A 2D slab of ordered In0.5Ga0.5Se [Pm] (1 layer) was studied in PBE+D3(BJ), where its valence band maximum below the vacuum level equals 5.94 eV.
The (001) surface of B20 MnSi [P213] (4.5 Å film) was studied in BLYP, where its density of states within about 0.2 eV of the Fermi energy equals 0.641 states/eV per atom, its spin polarization near the Fermi level equals -25.48 % and its largest local magnetic moment (spin contribution) equals 2.880 μB.
Within PBEsol, a (001)-oriented CrB surface [Cmcm] (8.7 Å film) (remark: doubtful) is found to have an average nearest-neighbor distance of 1.932 Å, a z_max − z_min of the slab's atomic positions of 7.251 Å and a minimum interatomic distance of 1.742 Å.
Within PBE, the (001) surface of froodite (Bi2Pd) (5.6 Å film) is found to have a calculated bandgap energy of 0.00 eV. Experimentally, bulk Bi2Pd (C2/m) has a band gap of 0 eV (a metal, no gap).
Within PBEsol, L21 VCo2Sn is found to have a largest local magnetic moment (spin contribution) of 1.055 μB.
The (0001) surface of beta-Si3N4 [P63/m] (5.9 Å film) was studied in PBE, where its E_vac − E_CBM equals 3.95 eV. As measured, Si3N4 (amorphous) has an electron affinity of 2.1 eV.
Hf4TiSnSi2O16 [P-4m2] was studied in PBE, where its volume equals 11.9 Å³ per atom.
Within HSEsol, LaSiGeNbO8 [I-4m2] (remark: doubtful: it includes the strain energy of another functional's geometry) is found to have a mixing energy relative to LaSi2NbO8 and LaGe2NbO8 in the I-4m2 structure of -11.30 meV per atom.